Simulation summary

SCAN gives KNb4O5F (P4/mmm) a density of states within about 0.4 eV of the Fermi energy of 0.200 states/eV per atom.

DFT (PBE) predicts that Sr4GeBr4 (P-43m) has a volume of 41.2 A^3/atom.

PBE+rVV10L predicts that Re3B (Cmcm) (under an applied pressure of 4 GPa) has a density of states within about 0.2 eV of the Fermi energy of 0.564 states/eV per atom.

DFT (PBE) gives SrHfMn2Ga10 (Pmmm) an E_f of -0.17 eV atom⁻¹.

PET-MAD-S 1.6 (machine-learned potential) gives GaP (P6_3/mmc) a volume of 17.0 A^3/atom. Experimentally, GaP (F-43m) has a volume of 20.24 Å³/atom (diffraction).

r2SCANh gives ZnSnO3 (Pnma) a computed smallest direct gap of 2.556 eV. Measurements on ZnSnO3 (R-3) find an optical gap of 3.7 eV (at an unstated temperature, by optical absorption).

r2SCAN meta-GGA predicts that SnSiO4 (Cmmm) (shear strain of +4.5% between the [001] and [010] directions) has an εs of 12.9.

GLLB-SC gives GeSi3 (P2/m) (-0.5% uniaxial strain parallel to [100]) an electron band mass of 0.27 mₑ.